* InGaPAs in P3m1, -0.8% biaxial strain parallel to (10-10): GFN1-xTB (tight binding) (remark: without LO-TO splitting) highest zone-center phonon 385 cm-1
* Hf2Co in P-3m1: r2SCAN (remark: doubtful; without LO-TO splitting) highest zone-center phonon 179 cm-1
* In2GeO in R-3m: HSE06 (remark: without LO-TO splitting) highest zone-center phonon 577 cm-1
* NbCo3Al2 in P4/mmm, at a pressure of 5 GPa: HSEsol (remark: without LO-TO splitting) highest zone-center phonon 421 cm-1
* Sn5SSe3Te in R3m, -0.75% strain applied along the [0001] axis: r2SCAN (remark: without LO-TO splitting) highest zone-center phonon 195 cm-1
* B2NP in Pmn21, -1.5% uniaxial strain along [010]: PBEsol (remark: without LO-TO splitting) highest zone-center phonon 1022 cm-1
* KAgC2 in P4/mmm: r2SCAN (remark: without LO-TO splitting) highest zone-center phonon 2015 cm-1 [experiment: highest zone-centre phonon = 1963 cm⁻¹ (Raman)]
* MgLuNO in Pmma: PBEsol (remark: without LO-TO splitting) highest zone-center phonon 535 cm-1
* W2IrNi in Pmm2, -3% strain applied along the [100] axis: PET-OMat-S (machine-learned potential) (remark: without LO-TO splitting) highest zone-center phonon 224 cm-1
* TeO2 in C2, +3% equibiaxial strain in (100), other strain components zero: PBEsol (remark: doubtful: it relaxed to a cell whose proportions differ from the given one's by over 8%; without LO-TO splitting) highest zone-center phonon 714 cm-1 [experiment: unstrained TeO2 (alpha-TeO2 tetragonal, P41212): highest zone-centre phonon = 784 cm⁻¹ (single crystal, polarized Raman)]
* SrZn2GaGe in Imm2: PBEsol (remark: without LO-TO splitting) highest zone-center phonon 216 cm-1
* tetragonal SrTiO3: PBEsol (remark: without LO-TO splitting) highest zone-center phonon 820 cm-1 [experiment: SrTiO3 (cubic perovskite, Pm-3m): highest zone-centre phonon = 546 cm⁻¹ (earlier experimental reports)]